Simulation summary

At the DFT (r2SCAN) level, Ba₃Nb₂O₈ (R3̄) shows a decomposition energy (negative if stable) of 24 meV atom⁻¹.
According to hybrid DFT (HSE06), SrAgSF (P4/nmm) has a calculated energy gap of 2.32 eV.
At the DFT (r2SCAN) level, CaTi₂Ga₄ (I4/mmm) shows a calculated density of 5.49 g/cc, a decomposition energy (negative if stable) of 63 meV atom⁻¹, a cohesive energy E_c of 3.75 eV/atom and an electronic density of states at the Fermi level N(E_F) of 0.58 per eV per atom.
At the DFT-PBE level, NdCuSe2 (P21/c) shows a calculated density of 6.67 g/cc and a decomposition energy (negative if stable) of -9 meV atom⁻¹.
According to DFT (r2SCAN), Mg3Mn2Co2H12 (Pm) has an E_f of -0.07 eV/atom.
At the DFT (r2SCAN) level, SrPdF4 (I4/mcm) shows an incompressibility of 73 GPa.
At the DFT (r2SCAN) level, AgInTe2 (I-42d) shows a volume of 34.1 Å³ per atom. In experiments on AgInTe2 (I-42d), the volume is 33.02 Å³/atom (diffraction).
According to DFT (r2SCAN), Na₃BiSnO₅ (C2/m) has an E_f of -1.71 eV/atom.